β-FeB in Pnma, -1.2% biaxial strain in the (100) plane; PBE; average volume per atom: 7.9 Å³ per atom; vs experiment: unstrained FeB (Pnma): volume = 8.23 Å³/atom (300 K, diffraction)
magnesium ruthenium phosphide (MgRuP2) in R3m, rhombohedral; PBE; density of states within about 0.2 eV of the Fermi energy: 0.874 states/eV per atom; ⟨v_F⟩: 3.354 10⁵ m/s
vanadium niobium oxide (VNbO4) in Cmmm, orthorhombic, -3% axial strain in the [100] direction; MACE-MPA-0 (machine-learned potential); strain-induced change in total energy: 11.58 meV atom⁻¹; axial stress under uniaxial loading (tensile positive): -10.78 GPa
NbRh3 in Pm-3m, at 7.5 GPa; PBEsol; B_0: 318 GPa
Fe2PtNi intermetallic in Cmmm, orthorhombic, +1.5% biaxial strain parallel to (010); PBEsol; density of states within about 0.2 eV of the Fermi energy: 0.650 states/eV per atom; ⟨v_F⟩: 4.069 10⁵ m/s; spin polarization near E_F: -45.15 %; max. atomic spin moment m_s: 2.700 μB; mean in-plane stress (negative in compression): 4.729 GPa
Hg2SeTe in P3m1, trigonal, -2.4% axial strain in the [11-20] direction; PBEsol; a: 4.493 angstrom; c-axis lattice parameter: 7.371 angstrom; crystal density: 7.982 g/cm^3; ⟨d_NN⟩: 2.693 angstrom; shortest Te–X distance (X in the first shell): 2.787 angstrom; longest center-to-vertex distance in the Te coordination polyhedron: 2.826 angstrom
SrRuO3 in I4/mcm, -3% biaxial strain in the (001) plane; PBEsol; density of states within about 0.2 eV of the Fermi energy: 0.605 states/eV per atom; spin polarization near E_F: -8.58 %; max. atomic spin moment m_s: 0.660 μB; vs experiment: unstrained SrRuO3 (perovskite, Pnma): ordered moment = 1.4 μB (for Ru, neutron diffraction)
MgSiO3 in R32; PBE; calculated band gap: 5.15 eV; vs experiment: MgSiO3 (enstatite, Pbca): band gap = 8.8 eV (300 K, normal-incidence specular reflectance)
molybdenum indium sulfide (Mo3InS3) in P63/m, hexagonal; PET-OMAD-S (machine-learned potential); average volume per atom: 19.0 Å³ per atom
altaite (PbTe), +1% biaxial strain parallel to (001); PBEsol; strain-induced change in total energy: 2.569 meV atom⁻¹; mean in-plane stress (negative in compression): 1.212 GPa
gallium aluminum nitride (Ga5AlN6) in P3m1, trigonal, -0.5% biaxial strain parallel to (0001); PBEsol; harmonic mean of the directional hole effective masses: 0.519 m0; strain-induced change in total energy: 0.753 meV atom⁻¹; mean in-plane stress (negative in compression): -2.203 GPa
silver mercury gallium sulfide (AgHg2GaS4) in Pmn21, orthorhombic; SevenNet-l3i5 (machine-learned potential); G_VRH: 15.93 GPa; isotropic Young's modulus in the Voigt–Reuss–Hill (VRH) scheme: 43.43 GPa; ν_VRH: 0.363; isotropic aggregate V_P: 3.531 km/s; polycrystalline shear wave velocity: 1.635 km/s; Θ_D (elastic): 188.4 K
CuAg in Pm-3m; PBEsol (remark: without LO-TO splitting); ω_max(Γ): 202 cm⁻¹
β-quartz SiO2, -1.5% biaxial strain parallel to (0001); non-SCC DFTB (tight binding); average volume per atom: 12.9 Å³ per atom; vs experiment: unstrained SiO2 (P6222): volume = 13.23 Å³/atom (diffraction)
MnFe2Ni9 intermetallic in P-3m1, trigonal, +3% biaxial strain parallel to (0001); PBEsol; (0001) out-of-plane strain: -1.672 %
tantalum niobium nitride (Ta2NbN3) in P-6, hexagonal, +0.5% biaxial strain parallel to (0001); PBEsol; calculated band gap: 0.00 eV
Cu2CN2 in I4/mmm, tetragonal, biaxially strained by -2.25% in the (100) plane, cell otherwise fixed; r2SCAN; strain-induced change in total energy: 11.81 meV atom⁻¹; mean in-plane stress (negative in compression): -6.777 GPa
Ga2B3P5 in Imm2, orthorhombic, -1.2% axial strain in the [001] direction; PET-OMAD-S+D3(BJ) (machine-learned potential); strain-induced change in total energy: 1.109 meV atom⁻¹; axial stress under uniaxial loading (tensile positive): -2.093 GPa
anti-Ruddlesden-Popper Ba4Sb2O in I4/mmm, tetragonal; PBEsol; electron effective mass m*: 0.16 m0
magnesium zinc oxide (MgZnO2) in Cm, monoclinic, biaxially strained by +2% in the (010) plane, cell otherwise fixed; PBEsol (remark: doubtful); harmonic mean of the directional hole effective masses: 0.887 m0
RuMnPtNi in Pmmm; SevenNet-0 (machine-learned potential) (remark: without LO-TO splitting); ω_max(Γ): 217 cm⁻¹
Cu2CdSiSe4 in I-4; PET-OMAD-S (machine-learned potential); B_0: 67 GPa
magnesium zinc oxide (Mg2Zn3O5) in Imm2, orthorhombic, -3% biaxial strain parallel to (010); PBEsol; electron effective mass m*: 0.25 m0
Sb2S2Te in I4/mmm, tetragonal, pressure: 2 GPa; PBE; a: 4.478 angstrom; c-axis lattice parameter: 12.44 angstrom; crystal density: 5.795 g/cm^3; ⟨d_NN⟩: 2.844 angstrom; shortest Te–X distance (X in the first shell): 3.582 angstrom; longest center-to-vertex distance in the Te coordination polyhedron: 3.832 angstrom
magnesium copper titanium oxide (MgCu2TiO4) in P-6m2, hexagonal; WC (remark: doubtful); net spin moment: 0.00 μB per atom
Mo4S5Se3 in Pm, monoclinic, -1.6% biaxial strain parallel to (001); PBE+D3(BJ); average volume per atom: 17.8 Å³ per atom
TiSiO4 in Cmmm, orthorhombic; GW (G₀W₀@PBE); calculated direct gap E_g,dir: 2.785 eV
SnSiGe2 in P3m1; LDA; density of states within about 0.2 eV of the Fermi energy: 0.044 states/eV per atom
CoFe intermetallic in Amm2, orthorhombic, +2.4% biaxial strain parallel to (100); EAM (force field); average volume per atom: 11.7 Å³ per atom; vs experiment: unstrained CoFe (Pm-3m): volume = 11.66 Å³/atom (diffraction)
ZrHfSi2O8 in I-4m2, tetragonal, -1% biaxial strain parallel to (110); PBE; harmonic mean of the directional hole effective masses: 2.286 m0; strain-induced change in total energy: 2.391 meV atom⁻¹; mean in-plane stress (negative in compression): -3.281 GPa
scandium gallium nitride (Sc3Ga2N5) in R-3m, rhombohedral; SCAN; calculated band gap: 1.33 eV
lithium strontium tin sulfide (Li2SrSnS4) in I-42m, tetragonal; GW (G₀W₀@PBE); calculated direct gap E_g,dir: 3.951 eV; vs experiment: optical gap = 3.1 eV (at an unstated temperature, from the absorption edge)